Computed values

DFT-HSE06 predicts that K2NiF2Br2 in C2/m, no. 12 (remark: doubtful: two programs disagree under PBEsol) has a b lattice parameter of 3.938 Å. r2SCAN+D3(BJ) gives CSe in Pnma, no. 62 (P = 0.5 GPa) (remark: doubtful) a b lattice parameter of 6.375 Å and a c of 4.017 Å. DFT-r2SCAN predicts that BaYAg4 intermetallic in C2/m, no. 12 (remark: doubtful: two programs disagree under PBEsol) has a b lattice parameter of 8.656 Å and a c of 4.460 Å. r2SCAN+D3(BJ) gives Al4S4TeSe in Cm, no. 8 (-4.5% biaxial strain parallel to (100)) a b lattice parameter of 3.452 Å, a c of 5.796 Å, a crystal density of 3.401 g/cm^3, an average nearest-neighbor distance of 2.274 Å, a shortest S nearest-neighbour distance of 2.174 Å and a longest S bond length in the first coordination shell of 2.375 Å. DFT-PBEsol gives the manganese nickel oxide MnNiO2 in Cmmm, no. 65 (P = 4 GPa) a b lattice parameter of 8.288 Å, a c of 2.977 Å, a crystal density of 6.587 g/cm^3 and a volumetric change of -2.333 %. DFT-PBEsol predicts that AgAuCuSbS4 in P222 (remark: doubtful) has a b lattice parameter of 6.081 Å. DFT-r2SCAN gives Ba3Sn2O7 in Cmmm (+1% biaxial strain in the (001) plane) (remark: doubtful: two programs disagree under PBEsol) a b lattice parameter of 22.45 Å. DFT-r2SCAN gives germanium dioxide (GeO2) in Pnma, no. 62 a b lattice parameter of 3.702 Å and a crystal density of 4.785 g/cm^3. Experiment gives GeO2 (rutile structure, P42/mnm) a density of 6.279 g/cm³ (298 K). r2SCAN+D3(BJ) gives VNO2F6 in Cmmm, no. 65 (remark: doubtful) a b lattice parameter of 6.788 Å, a shortest N nearest-neighbour distance of 1.114 Å and a longest N bond length in the first coordination shell of 1.114 Å. r2SCAN+D3(BJ) predicts that ordered GeS0.5Te1.5 in Cm, no. 8 (+0.8% biaxial strain parallel to (001)) has a b lattice parameter of 6.443 Å. DFT-PBEsol gives AuBi intermetallic in Cmcm, no. 63 (remark: doubtful) a b lattice parameter of 7.865 Å. DFT-r2SCAN predicts that Fr2AsOCl3F2 in Cm (remark: doubtful: two programs disagree under PBEsol) has a b lattice parameter of 9.445 Å and an average F nearest-neighbor distance of 1.804 Å. DFT-r2SCAN gives the iridium tungsten oxide Ir3WO8 in Immm, no. 71 (remark: doubtful) a b lattice parameter of 6.394 Å. r2SCAN+D3(BJ) predicts that orthorhombic SiSe2 in Ibam (at 0.5 GPa) (remark: doubtful: two programs disagree under rev-vdW-DF2) has a b lattice parameter of 9.494 Å. When SiSe2 (Ibam) is measured, a = 5.76, b = 6.03, c = 9.76 Å (diffraction, on the paper's own axes). r2SCAN+D3(BJ) predicts that PtNO2F6 in Cmmm, no. 65 (P = 3 GPa) has a b lattice parameter of 6.751 Å, a c of 5.437 Å, a crystal density of 5.095 g/cm^3, an average nearest-neighbor distance of 1.656 Å, a shortest F nearest-neighbour distance of 1.879 Å and a longest F bond length in the first coordination shell of 1.896 Å. DFT-PBEsol gives RbPCl6 in C2/m, no. 12 (remark: doubtful) a b lattice parameter of 7.014 Å. r2SCAN+D3(BJ) gives copper selenite (CuSeO3) in P-1, no. 2 (remark: not the ground state) a b lattice parameter of 5.416 Å, a c of 7.020 Å, a crystal density of 4.598 g/cm^3, an average nearest-neighbor distance of 1.756 Å, a shortest O nearest-neighbour distance of 1.680 Å and a longest O bond length in the first coordination shell of 1.970 Å. DFT-r2SCAN gives the indium tin oxide In4SnO8 in C2/m, no. 12 (uniaxial strain ε = -0.8% along [001]) a b lattice parameter of 3.341 Å, a c of 10.27 Å, a crystal density of 6.251 g/cm^3, an average nearest-neighbor distance of 2.051 Å, a shortest Sn nearest-neighbour distance of 2.009 Å and a longest Sn bond length in the first coordination shell of 2.130 Å. DFT-HSE06 predicts that the cadmium nitride CdN6 in C2, no. 5 (remark: doubtful: two programs disagree under PBEsol) has a b lattice parameter of 5.813 Å. DFT-HSE06 predicts that RbSbO2 in C2/c, no. 15 (remark: doubtful: two programs disagree under PBEsol) has a b lattice parameter of 9.365 Å. HSE06+D3 predicts that LiO2Cl in Cmcm, no. 63 (remark: doubtful: two programs disagree under rVV10) has a b lattice parameter of 7.160 Å. r2SCAN+rVV10 gives SnC2N2S2 in P-1 a b lattice parameter of 5.678 Å, a c of 10.24 Å, a crystal density of 2.859 g/cm^3 and an average nearest-neighbor distance of 1.445 Å. When SnC2N2S2 (P-1) is measured, a = 4.879, b = 5.669, c = 10.184 Å (single crystal, 143 K, single-crystal X-ray diffraction, on the paper's own axes). rVV10 predicts that H2I3 in Fdd2, no. 43 has a b lattice parameter of 25.30 Å, a c of 15.53 Å and a crystal density of 4.209 g/cm^3. r2SCAN+D3(BJ) predicts that H3F2 in P1, no. 1 (P = 6 GPa) (remark: doubtful) has a b lattice parameter of 3.337 Å, a c of 6.708 Å, an average nearest-neighbor distance of 0.941 Å and a longest H bond length in the first coordination shell of 0.995 Å.